Simulation summary

PBE gives CsAg3Se2 (space group C2/m) a net magnetization of 0.0 μ_B/atom.
HSE06 gives Sn2P2Se6 (tin selenohypodiphosphate) (space group Pc) a computed VBM–CBM gap of 2.0 eV. When it is measured, the band gap is 2.0 eV (77 K).
r²SCAN predicts that W2Re2Os2BeB2 (space group Pbcn) has an incompressibility of 364 GPa.
r²SCAN gives Li2MgSn (space group Fm-3m) a volume of 18 Å³ per atom.
r²SCAN predicts that Mn3SnH (space group Pm-3m) has a net magnetization of 0.0 μ_B/atom.
r²SCAN gives Li2NiF4 (lithium tetrafluoronickelate(II)) (space group P4122) (remark: the magnetic order is undecided) a net magnetization of 0.0 μ_B/atom.
PBEsol predicts that NaBa11Nd6Zn36 (space group Imm2) has a volume of 24 Å³ per atom.
PBEsol predicts that CePt4In (space group F-43m) has a log10 of the Kondo temperature T_K in K of 3.3, an empty-shell (4f⁰) fraction of cerium in the Kondo model of 26 % and an energy-averaged 4f-shell hybridization (−3 eV ≤ E − E_F ≤ 0) of 164 meV.
r²SCAN predicts that Sc2S3 (scandium(III) sulfide) (space group Immm) has a formation energy from the elements of -2.2 eV per atom. Experiment gives Sc2S3 (Fddd) a formation enthalpy of -1171.5 kJ/mol (298 K).
r²SCAN predicts that MnCr5S8 (space group I-4m2) has a formation energy from the elements of -1.0 eV per atom.
HSE06 gives wurtzite-stannite Li2CdGeS4 a computed direct gap E_g^dir of 3.46 eV. Experimentally, Li2CdGeS4 (Pmn21) has an optical gap of 3.1 eV (diffuse-reflectance spectroscopy).
HSE06 predicts that Bi4Se3S3 (space group Pmn21) has a computed direct gap E_g^dir of 1.77 eV.